First-principles data

Measurements on ClOV (Pmmn) find a band gap of 2.1 eV. With G0W0 from r2SCAN+U with spin-orbit coupling, we obtain for ClOV in Pmmn, no. 59 (r2SCAN+U+rVV10 relaxed structure) a calculated energy gap of 2.5 eV.
Measurements on O3V2 (R-3c) find a C33 of 336 GPa (high-temperature metallic phase, 273 K) and a C44 of 80 GPa (trigonal, single crystal, 293 K, ultrasonic). With LDA, we obtain for karelianite (O3V2) an elastic stiffness c33 of 448 GPa, an elastic stiffness c44 of 152 GPa and an elastic stiffness c66 of 96.9 GPa.
Experiment gives Bi2Mg3 (P-3m1) a shear modulus of 13.4 GPa (resonant ultrasound spectroscopy) and a Young's modulus of 36 GPa (by resonant ultrasound spectroscopy). Calculations on α-Bi2Mg3 in P-3m1, no. 164 with r2SCAN+rVV10 yield a modulus of elasticity in shear (isotropic) of 18.4 GPa, an aggregate Young's modulus of 48.2 GPa, a Poisson's ratio (polycrystalline average) of 0.310, an elastic stiffness c11 of 72.2 GPa, an elastic stiffness c12 of 36.2 GPa and an elastic stiffness c13 of 21.0 GPa.
In experiments on K2O (Fm-3m), the formation enthalpy is -363 kJ/mol (cubic). With PBE, we obtain for antifluorite K2O an E_form of -1.0 eV per atom.
As measured, AlGdO3 (Pnma) has a volume of 10.38 Å³/atom (295 K, diffraction). Calculations on orthorhombic AlGdO3 with rev-vdW-DF2 yield a cell volume per atom of 10 Å^3/atom.
Measurements on CdCO3 (R-3c) find a volume of 11.39 Å³/atom (diffraction). With BLYP, we obtain for otavite (CdCO3) in R-3c a cell volume per atom of 12 Å^3/atom.
As measured, CsCuS6 (P-1) has a band gap of 2.2 eV. Calculations on CsCuS6 in P-1, no. 2 (lattice parameters and atomic positions from r2SCAN+rVV10) with LC-ωPBE yield a calculated energy gap of 6.8 eV.
Calculations on monoclinic GaSe2Tl with OFR2 yield an E_form of -0.6 eV per atom.
Calculations on CeIr2 in Fd-3m, no. 227 with RPBE yield a magnetic moment of 0.0 μB per atom.
When Cs2HgSe8Sn3 (P212121) is measured, the band gap is 1.96 eV (orthorhombic). Calculations on Cs2HgSe8Sn3 in P212121, no. 19 (lattice parameters and atomic positions from r2SCAN+rVV10) with r2SCAN0 yield a calculated energy gap of 2.7 eV.
Calculations on MnBr2 in P-3m1 with PBE+D3 (remark: D3 may have made this false) yield a cell volume per atom of 26 Å^3/atom.
Calculations on double perovskite AlNbO6Sr2 with revPBE+D3 yield a calculated min. direct gap of 3.08 eV.
With r²SCAN, we obtain for delta′-Al3Li an E_form of -0.1 eV per atom.
With r²SCAN, we obtain for fluorite-type AuGa2 an aggregate Young's modulus of 53.0 GPa, a Poisson's ratio (polycrystalline average) of 0.398, an elastic stiffness c11 of 102 GPa, an elastic stiffness c12 of 78.7 GPa, an elastic stiffness c13 of 78.7 GPa and an elastic stiffness c33 of 102 GPa.
Calculations on rhombohedral Br3CsGe (lattice parameters and atomic positions from r2SCAN+rVV10) with mBJ yield a calculated min. direct gap of 1.42 eV.
In experiments on MoNa2O4 (Fd-3m), the volume is 13.50 Å³/atom (298 K, diffraction). Calculations on cubic MoNa2O4 with AM05 yield a cell volume per atom of 14 Å^3/atom.